First-principles data

tetragonal Sn2ZnK2Se6 (P4/ncc, #130)
functional: vdW-DF-cx
unit-cell edge length a: 8.138 Å
c lattice constant: 19.549 Å
experimental value: a = 8.151, c = 19.57 Å (293 K, diffraction)

tetragonal Ti2Na2Sb2O (I4/mmm, #139)
functional: vdW-DF2
Ti spin magnetic moment ms: 0.46 μB

rock-salt LiBr (Fm-3m)
functional: DFT (r2SCAN)
unit-cell edge length a: 5.480 Å
experimental value: a = 5.501 Å (NaCl structure, 299 K)

hexagonal YAlO3 (P63/mmc)
functional: PBE0
calculated smallest direct band-gap energy Eg,dir: 6.46 eV